Computed values

## CdPb$_3$O$_4$, isolated sheet
HSE06@PBE results
remark: doubtful
ionization potential: 5.34 eV

## ordered HfS$_{1.2}$Se$_{0.8}$ (space group P$\bar{3}$m1), P$\bar{3}$m1 chemical order, 10% hetero-pairs
HSE06@PBE results
calculated E$_{gap}$: 0.86 eV
experiment: HfS1.2Se0.8 (alloy, CdI2-type layered hexagonal, P-3m1): band gap 1.66 eV (300 K, optical absorption)

## CaCu$_2$GeSe$_4$ (space group I$\bar{4}$)
PBE+D3 results
volume: 24.6 Å^3/atom

## Mg$_2$TiGeO$_6$ (space group R3), (0001)-plane biaxial strain: +3.6%, cell clamped out of plane
r²SCAN+rVV10 results
calculated minimum vertical band gap: 3.432 eV